DFT results

crystal	symmetry	system	functional	remark	computed minimum direct band gap [eV]	measured
BiTeCl	P6$_3$mc	at the r2SCAN+rVV10 geometry	G0W0 from PBE	-	1.98	band gap 0.7 eV (polar hexagonal layered, optical spectroscopy)
Er2CdS4	Fd-3m	-	HSEsol	4f levels left out	1.96	band gap 1.8 eV (spinel)
KSb	P21/c	-	vdW-DF3-opt2	-	0.72	band gap 0.9 eV
SrCu2O2	I41/amd	on the r2SCAN structure	mBJ	-	2.22	band gap 3.3 eV
skutterudite CoAs$_3$	-	at the r²SCAN equilibrium geometry	HSE06	-	0.65	band gap 0.18 eV (polycrystal, approximate, thermal activation, hot-pressed, Hall coefficient vs temperature)
Cs$_3$Sb$_2$Br$_9$	P$\bar{3}$m1	-	HSE06	-	2.60	optical gap 2.3 eV (trigonal)
YAG (Al$_5$Y$_3$O$_{12}$)	Ia$\bar{3}$d	at the r²SCAN equilibrium geometry	DD-RSH-CAM with spin-orbit coupling	-	8.09	optical gap 6.4 eV (garnet, single crystal)
ZrTe$_3$O$_8$	Ia$\bar{3}$	-	revPBE	-	3.75	-
Dy3Ga5O12	Ia-3d	-	r2SCANh	4f levels left out	5.15	-
Nb$_2$Tl$_4$S$_{11}$	P$\bar{1}$	at the r2SCAN+rVV10 geometry	DD-r2SCANH with spin-orbit coupling	-	2.08	-
paraelectric CsH$_2$PO$_4$	-	-	r2SCAN0	-	8.34	-
ZnCaOS	P6$_3$mc	-	LAK	-	3.65	band gap 3.7 eV (hexagonal)
NaGe$_3$P$_3$	Pmc2$_1$	at the r²SCAN equilibrium geometry	LC-ωPBE	-	6.37	-
2H-MoSe$_2$	-	-	MS2	-	1.49	smallest direct gap 1.54 eV (spectroscopic ellipsometry)
pyrite-type NiSe$_2$	-	-	HSE06	-	1.90	-
BiO$_4$I	Pca2$_1$	-	PBE0	-	4.79	-
pyrite-type ZnS$_2$	-	-	B3LYP	-	3.12	-
Dy$_2$S$_3$	Pnma	-	r2SCAN+rVV10	4f levels left out	1.01	band gap 1.77 eV (orthorhombic)
α-VNaO$_3$	-	-	MS2	-	3.58	band gap 3.1 eV (powder, 295 K, diffuse reflectance)
BeI2	I41/acd	-	HSEsol	-	5.01	-
Pb$_2$RbCl$_5$	P2$_1$/c	at the r2SCAN+rVV10 geometry	evGW0	-	5.98	band gap 4.83 eV (monoclinic)
Nb$_2$Rb$_3$AsSe$_{11}$	Cc	at the r2SCAN+rVV10 geometry	G0W0 from r2SCAN, plus r2SCAN's shift by spin-orbit coupling	-	2.33	-
Nb$_2$Cs$_3$AsSe$_{11}$	Cc	-	LDA	-	1.19	-
W$_2$BiErO$_9$	Pnma	-	revPBE	4f levels left out	3.13	-
pyrite-type MnSe2	Pa-3	on the r2SCAN structure	CAM-B3LYP	-	4.69	-
InSb	-	-	HSEsol	-	0.41	band gap 0.16 eV
VAlTe$_2$O$_8$	P2$_1$/c	-	HSEsol	-	4.08	band gap 2.9 eV (UV-vis diffuse reflectance)
xenotime YPO4	I41/amd	on the r2SCAN structure	evGW0	-	9.64	optical gap 8.55 eV (powder, 7 K, exciton peak in VUV luminescence excitation spectrum)
matlockite-type PbBrF	-	-	vdW-DF3-opt2	-	2.51	-
SrAl2O4	P21	-	PBE0	-	6.77	optical gap 6.5 eV (onset of fundamental absorption in VUV spectra)
Sn$_2$K$_2$S$_5$	C2/c	-	r2SCAN+D3	-	2.16	-
Tl$_2$TeI$_6$	P2$_1$/c	at the r2SCAN+rVV10 geometry	LC-ωPBE	-	6.10	optical gap 1.47 eV (optical)